Calculated properties

## PtAuSb2 (space group P-3m1, No. 164)
MS2 results
calculated bandgap: 0.00 eV

## AgZnGaSe3 (space group Cm)
HSE results
E_form: -0.66 eV/atom

## Ta3TiC2Si2 (space group P3m1)
rMS-RPBEl results
E_form: -0.60 eV/atom

## VMoPt8 (space group P4/m, No. 83)
AM05 results
calculated bandgap: 0.00 eV

## C32H16O6 (space group P21/c, No. 14), at 1 GPa
PET-OMAD-S+D3(BJ) (machine-learned potential) results
atomic volume: 9.2 Å3/atom
observed: C32H16O6 (P21/c) at ambient pressure: volume 10.56 Å³/atom (diffraction)

## B7As3Sb4 (space group R3, No. 146), -2.4% biaxial strain in the (0001) plane
HSE results
calculated bandgap: 1.33 eV

## Fe3CoPd2Ni6 (space group P4mm), +0.5% biaxial strain in the (110) plane
r²SCAN results
atomic volume: 11.8 Å3/atom

## FePbGe (space group Pbcm, No. 57)
MACE-MPA-0 (machine-learned potential) results
E_form: 0.20 eV/atom

## anatase (titanium(IV) oxide)
GGA-PBEsol results
shear sound speed (polycrystalline): 3.844 km/s
θD from elastic constants: 573.5 K
observed: TiO2 (phase not stated): Debye temperature 782 K; TiO2 (rutile, P42/mnm): transverse speed of sound 5.138 km/s (single crystal, 298 K, Hill average from single-crystal constants, ultrasonic pulse)

## Ti3V2C3N2 (space group I4/mmm, No. 139)
GGA-PBEsol results
calculated bandgap: 0.00 eV

## Sr4CaCu (space group P4/mmm)
GGA-PBEsol results
atomic volume: 40.1 Å3/atom

## Co4ZnGa3 (space group P4/mmm, No. 123)
BEEF-vdW results
N(E) within ~0.2 eV of EF: 0.405 states/eV per atom

## InGaSSe (space group Pmn21), -1% biaxial strain in the (001) plane
GLLB-SC results
calculated minimum direct band gap: 2.610 eV

## Sc2FeVO6 (space group R3, No. 146), -2.4% biaxial strain in the (0001) plane, other dimensions held
rMS-RPBEl results
remark: doubtful: a control may not isolate what it is meant to, or may not be quite as described
N(E) within ~0.2 eV of EF: 0.757 states/eV per atom

## chromium(III) nitride (CrN) (space group I4/mmm, No. 139), +2% biaxial strain in the (110) plane, other dimensions held
r²SCAN results
mean distance to the closest neighbouring atom: 2.084 Å
distance from nitrogen to the closest atom in its first coordination shell: 2.084 Å
maximum distance from N to its first-shell neighbors: 2.126 Å

## In2AlTeSe2 (space group Cm, No. 8)
r²SCAN+D3(BJ) results
calculated bandgap: 1.18 eV

## CaZrN2 (space group R-3m, No. 166)
GW (G0W0 from HSE06) results
calculated minimum direct band gap: 2.233 eV

## δ-Gd6UO12
LDA results
maximum atom-resolved spin moment: 6.886 Bohr magnetons

## Fe3CoNi8 (space group Cmmm, No. 65)
LDA results
N(E) within ~0.4 eV of EF: 0.897 states/eV per atom
near-EF spin polarization: -54.32 %
maximum atom-resolved spin moment: 2.719 Bohr magnetons

## C14H8S2 (space group P21/c, No. 14), at 2 GPa
HSE06+D3 results
me*: 1.62 m_e

## Sr9Cd4Bi9 (space group Pbam, No. 55)
HISS results
N(E) within ~0.4 eV of EF: 0.238 states/eV per atom

## In2AlGa3Se6 (space group P1, No. 1), P1 order
M06-2X results
calculated bandgap: 3.84 eV

## Cs2CeBr6 (space group P-3m1, No. 164)
HSE results
atomic volume: 40.0 Å3/atom

## Ca4HgPb2 (space group R-3m)
r²SCAN results
polycrystalline shear modulus in the Voigt-Reuss-Hill approximation: 24.58 GPa
VRH Young's modulus: 59.60 GPa
elastic modulus C11: 67.76 GPa
elastic modulus C12: 18.32 GPa
elastic modulus C13: 18.19 GPa
elastic modulus C33: 66.07 GPa